DFT results

crystal, symmetry, system, measured, method, remark, result
Mn6FeCo5 (001) surface, Immm, 11.9 Å film, -, vdW-DF-C09, -, work function 4.7 eV
CrAl2, Cmcm, "Sn substituting for Al (next to 8 Al and 6 Cr), 1 in 32", -, r²SCAN, -, "near-Fermi-level density of states (DOS, window half-width ≈ 0.4 eV) 0.336 states/eV per atom; degree of spin polarisation around E_F -2.25 %; total magnetization of the cell 0.402 Bohr magnetons; maximum spin magnetic moment on a single atom 2.417 Bohr magnetons"
PdCuZn2, P4/mmm, -, -, HSE03, doubtful: it relaxed to a cell whose proportions differ from the given one's by over 8%, "near-Fermi-level density of states (DOS, window half-width ≈ 0.4 eV) 0.291 states/eV per atom"
Mg2AgGeTe4, I-42m, "neutral Ag monovacancy, 32-atom cell", -, r2SCAN+D3(BJ), -, "near-Fermi-level density of states (DOS, window half-width ≈ 0.4 eV) 0.253 states/eV per atom"
Sr3MoO6, R-3, "La at the Sr position, 1 in 12", -, r2SCAN+D3(BJ)-ATM, doubtful: it includes the strain energy of another functional's geometry, energy of substitution -1.0 eV
WO3, Pbcm, -, WO3 (P21/c): band gap = 2.8 eV (n-type), r2SCANh, -, calculated widest band gap in the vicinity of the Fermi level 2.512 eV; calculated E_LUMO − E_HOMO 2.512 eV
CsHO (010) surface, Pnma, 8.6 Å film, -, r2SCAN+rVV10, -, electron affinity χ 0.5 eV
La3Ag4Sn2Ge2, C2/m, "In at the Sn position, 1 in 6", -, PBEsol, -, cell parameter a 8.492 Å; length of lattice vector b 15.28 Å; c-axis length 4.607 Å; average bond length at the dopant site (6 nearest neighbors) 2.827 Å; change in cell volume per atom -0.002 %
L12 Fe3Ga, -, -, Fe3Ga (Fm-3m): ordered moment = 2.5 μB (for Fe), PBEsol, -, "near-Fermi-level density of states (DOS, window half-width ≈ 0.4 eV) 0.676 states/eV per atom; degree of spin polarisation around E_F -14.32 %; maximum spin magnetic moment on a single atom 2.344 Bohr magnetons"
InGaPSb, Cm, -, -, r²SCAN, -, calculated E_LUMO − E_HOMO 0.080 eV
Co2Sb3 (10-11) surface, R-3c, 5.2 Å film, -, r2SCAN+rVV10, -, E_surf 1.3 J/m2
La4PtAu2Pb, Cm, -, -, PBEsol, -, formation energy -0.8 eV/atom
MnAl, P4/mmm, "Bi at the Mn position, 6.25% Bi", -, HISS, -, "near-Fermi-level density of states (DOS, window half-width ≈ 0.4 eV) 0.327 states/eV per atom; degree of spin polarisation around E_F -40.51 %; total magnetization of the cell 50.26 Bohr magnetons; maximum spin magnetic moment on a single atom 3.803 Bohr magnetons"
K4NaLiB2P4, Cm, -, -, SOGGA, -, V/N 25 Å3/atom
MgInSnBi, -, "(110) slab, about 7 Å thick (on the ordered crystal's own axes), with Tl for the outermost In", -, r²SCAN, doubtful, "near-Fermi-level density of states (DOS, window half-width ≈ 0.2 eV) 0.481 states/eV per atom"
Mo12PtSi3, Pmmm, -, -, SOGGA11, -, "near-Fermi-level density of states (DOS, window half-width ≈ 0.4 eV) 0.533 states/eV per atom"